DFT results

GGA-PBE gives Bi2RuFeO6 (space group R3) a density of states within about 0.2 eV of the Fermi energy of 0.667 states/eV per atom, a spin polarization near EF of 39.97 % and a largest local spin magnetic moment μ_spin of 3.491 Bohr magnetons.
GGA-PBE predicts that RuBiO3 (space group Pm-3m) has a density of states within about 0.2 eV of the Fermi energy of 0.722 states/eV per atom, a spin polarization near EF of -48.82 % and a largest local spin magnetic moment μ_spin of 0.745 Bohr magnetons.
WC predicts that GaP (gallium phosphide) (space group P6₃/mmc, no. 194) has a density of states within about 0.2 eV of the Fermi energy of 0.352 states/eV per atom.
PW91 gives CHfNTa (space group P4/mmm, no. 123) a density of states within about 0.2 eV of the Fermi energy of 0.328 states/eV per atom and an average Fermi velocity of 8.786 10⁵ m/s.
r²SCAN predicts that the Co-Pt-Al compound CoPt₂Al (space group P3m1, no. 156) (pressurized to 10 GPa) has a density of states within about 0.2 eV of the Fermi energy of 0.540 states/eV per atom, an average Fermi velocity of 4.814 10⁵ m/s, a spin polarization near EF of -5.24 % and a largest local spin magnetic moment μ_spin of 1.565 Bohr magnetons.
LDA gives WMo₂CrN₄ (tungsten molybdenum chromium nitride) (space group P3̄m1, no. 164) a density of states within about 0.2 eV of the Fermi energy of 0.469 states/eV per atom.
GGA-PBEsol predicts that the Sc-Ag compound ScAg₂ (space group I4/mmm, no. 139) has a density of states within about 0.2 eV of the Fermi energy of 0.394 states/eV per atom, an average Fermi velocity of 5.187 10⁵ m/s and a melting point of 1461 K. Experiment gives it a melting point of 1450 K (polycrystal, DTA on heating).
r²SCAN predicts that HfRhGe (hafnium rhodium germanide) (space group P6̄2m, no. 189) ((0001)-plane biaxial strain: -2%) has a density of states within about 0.2 eV of the Fermi energy of 0.488 states/eV per atom and an avg. in-plane stress (+ = tension) of -5.745 GPa.
PW91 gives the Nb-Au compound NbAu (space group P4/nmm, no. 129) (same cell size and shape as NbW) a density of states within about 0.2 eV of the Fermi energy of 0.662 states/eV per atom.
GGA-PBEsol gives the Pd-Co compound PdCo (space group P3̄m1, no. 164) a density of states within about 0.2 eV of the Fermi energy of 0.814 states/eV per atom, an average Fermi velocity of 3.902 10⁵ m/s, a spin polarization near EF of -54.66 % and a largest local spin magnetic moment μ_spin of 1.810 Bohr magnetons. As measured, PdCo (alloy, Fm-3m) has an ordered moment of 2 μB (for Co, neutron diffuse scattering).
MS2 predicts that the Li-Pd-Ga compound Li₂PdGa (space group F4̄3m, no. 216) has a density of states within about 0.2 eV of the Fermi energy of 0.357 states/eV per atom and an average Fermi velocity of 8.715 10⁵ m/s.
GGA-PBEsol predicts that C₂Ge₂Si₃Sn (space group Pmm2, no. 25) has a density of states within about 0.2 eV of the Fermi energy of 0.228 states/eV per atom.
GGA-PBEsol predicts that the Fe-Au-Ni compound FeAu₂Ni₄ (space group R3̄m, no. 166) has a density of states within about 0.2 eV of the Fermi energy of 1.457 states/eV per atom, a spin polarization near EF of -75.27 % and a largest local spin magnetic moment μ_spin of 2.820 Bohr magnetons.
PBE+D3(BJ) gives 1T-TiSe2 (space group P-3m1) (-0.8% biaxial strain in the (0001) plane) a density of states within about 0.2 eV of the Fermi energy of 0.318 states/eV per atom, an average Fermi velocity of 4.361 10⁵ m/s, a strain energy of 1.293 meV per atom and an avg. in-plane stress (+ = tension) of -1.087 GPa.
revPBE predicts that La2Co3Cu3 (space group Pmmm) (remark: doubtful) has a density of states within about 0.2 eV of the Fermi energy of 0.612 states/eV per atom.
GGA-PBE gives ordered Al₀.₅In₀.₅ (space group R3̄m, no. 166) a density of states within about 0.2 eV of the Fermi energy of 0.466 states/eV per atom, an average Fermi velocity of 13.19 10⁵ m/s, a G_VRH of 5.33 GPa, a Hill-averaged Young's modulus of 15.40 GPa, a ν_VRH of 0.445 and a longitudinal sound velocity vl (polycrystalline) of 3.195 km/s.
GGA-PBEsol predicts that Cd7Si (space group P4/mmm) (+0.5% uniaxial strain along [001]) has a density of states within about 0.2 eV of the Fermi energy of 0.352 states/eV per atom and a uniaxial stress (tension positive) of 0.346 GPa.
r²SCAN gives hcp Ag (space group P6₃/mmc, no. 194) a density of states within about 0.2 eV of the Fermi energy of 0.273 states/eV per atom and an average Fermi velocity of 13.98 10⁵ m/s.
LAK predicts that the W-Mn-Pt compound W₃Mn₃Pt₂ (space group P6̄m2, no. 187) ((112̄0)-plane biaxial strain: +1.5%) has a density of states within about 0.2 eV of the Fermi energy of 0.816 states/eV per atom.
PW91 predicts that AsIn₂N (space group P3m1, no. 156) has a density of states within about 0.2 eV of the Fermi energy of 0.201 states/eV per atom and an average Fermi velocity of 3.425 10⁵ m/s.
LDA predicts that La₃AlC (lanthanum aluminum carbide) (space group Pm3̄m, no. 221) has a density of states within about 0.2 eV of the Fermi energy of 0.736 states/eV per atom.
GGA-PBEsol gives TaHg3 (space group Pm-3m) (remark: doubtful) a density of states within about 0.2 eV of the Fermi energy of 0.340 states/eV per atom and an average Fermi velocity of 5.957 10⁵ m/s.
LDA predicts that CrTaS₄ (chromium tantalum sulfide) (space group P6̄m2, no. 187) has a density of states within about 0.2 eV of the Fermi energy of 0.429 states/eV per atom.
GGA-PBE predicts that the Cu-Sn compound CuSn₄ (space group Ccce, no. 68) (+3% biaxial strain in (010), no Poisson relaxation) (remark: doubtful) has a density of states within about 0.2 eV of the Fermi energy of 0.522 states/eV per atom and a strain energy of 15.88 meV per atom.